{"formula": "B1 strontium telluride", "xc": "PBEsol", "bulk modulus [GPa]": 36, "measured": "bulk modulus 40 GPa (powder, high-pressure X-ray diffraction)"}
{"formula": "trigonal ordered Si0.5Ge0.5", "sg": "#164", "xc": "PBEsol", "bulk modulus [GPa]": 81}
{"formula": "B2 IrAl", "sg": "Pm-3m", "case": "at 10 GPa", "xc": "PBE", "bulk modulus [GPa]": 275}
{"formula": "orthorhombic TiPtSi", "sg": "#62", "xc": "PBEsol", "bulk modulus [GPa]": 206}
{"formula": "zinc-blende GaP", "sg": "F-43m", "xc": "PET-OMAD-S (machine-learned potential)", "bulk modulus [GPa]": 78, "measured": "bulk modulus 88.3 GPa"}
{"formula": "matlockite-type BaFI", "sg": "P4/nmm", "xc": "PBEsol", "bulk modulus [GPa]": 34, "measured": "bulk modulus 36 GPa (powder, high-pressure X-ray diffraction)"}
{"formula": "Nowotny–Juza lithium zinc arsenide", "xc": "PBEsol", "bulk modulus [GPa]": 60}
{"formula": "cubic Mo3Ag", "sg": "#221", "xc": "PET-OMAD-S (machine-learned potential)", "bulk modulus [GPa]": 231}
{"formula": "hexagonal TaReMoP3", "sg": "#174", "xc": "PET-OMAD-S (machine-learned potential)", "bulk modulus [GPa]": 223}
{"formula": "CuInTe2", "sg": "I-42d", "xc": "PBEsol", "bulk modulus [GPa]": 51, "measured": "bulk modulus 45.4 GPa"}
{"formula": "trigonal TaMo2", "sg": "#164", "xc": "PET-MAD-S 1.6 (machine-learned potential)", "bulk modulus [GPa]": 177}
{"formula": "ScAl2N3", "sg": "P3m1", "xc": "PBEsol", "bulk modulus [GPa]": 176}
{"formula": "orthorhombic LaPd", "sg": "#63", "xc": "PET-OMAD-S (machine-learned potential)", "remark": "doubtful: it relaxed to a cell whose proportions differ from the given one's by over 8%", "bulk modulus [GPa]": 63}
{"formula": "hexagonal VZrC2", "sg": "#187", "xc": "r²SCAN", "bulk modulus [GPa]": 201}
{"formula": "B2 ScCu", "sg": "#221", "xc": "PBEsol", "bulk modulus [GPa]": 97}
{"formula": "Ba", "sg": "Im-3m", "xc": "PET-OMAD-S (machine-learned potential)", "bulk modulus [GPa]": 7, "measured": "bulk modulus 10.5 GPa (isothermal)"}